{"formula": "rubidium lithium aluminum hydride Rb2LiAlH6", "sg": "P-3m1", "xc": "r2SCAN meta-GGA", "V/N [Å³ per atom]": 15}
{"formula": "RbSi2O4(OH)", "sg": "C2/m", "xc": "r2SCAN meta-GGA", "V/N [Å³ per atom]": 15}
{"formula": "Co4GaGe3", "sg": "R3", "xc": "r2SCAN meta-GGA", "V/N [Å³ per atom]": 12}
{"formula": "magnesite (MgCO3)", "observed": "volume = 9.31 Å³/atom (297 K, diffraction)", "xc": "r2SCAN meta-GGA", "V/N [Å³ per atom]": 9}
{"formula": "wolframite InTaO4", "sg": "P2/c", "observed": "volume = 11.98 Å³/atom (diffraction)", "xc": "r2SCAN meta-GGA", "V/N [Å³ per atom]": 12}
{"formula": "Ba3(PO4)2", "sg": "R-3m", "observed": "volume = 14.63 Å³/atom (300 K, diffraction)", "xc": "r2SCAN meta-GGA", "V/N [Å³ per atom]": 15}
{"formula": "InAsTe3", "sg": "R3m", "xc": "vdW-DF-cx", "V/N [Å³ per atom]": 29}
{"formula": "gamma-Ni2Zn11", "observed": "volume = 13.65 Å³/atom (diffraction)", "xc": "r2SCAN meta-GGA", "V/N [Å³ per atom]": 13}
{"formula": "aluminum tin oxide Al2SnO5", "sg": "Pnnm", "xc": "HSE06 hybrid DFT", "V/N [Å³ per atom]": 12}
{"formula": "Ca5Cu6O12", "sg": "P2/c", "observed": "volume = 12.23 Å³/atom (diffraction)", "xc": "r2SCAN+U", "V/N [Å³ per atom]": 12}
{"formula": "rubidium lithium magnesium sulfide RbLiMgS2", "sg": "I-4m2", "xc": "r2SCAN meta-GGA", "V/N [Å³ per atom]": 23}
{"formula": "RaSiN2", "sg": "Cmce", "xc": "r2SCAN meta-GGA", "V/N [Å³ per atom]": 16}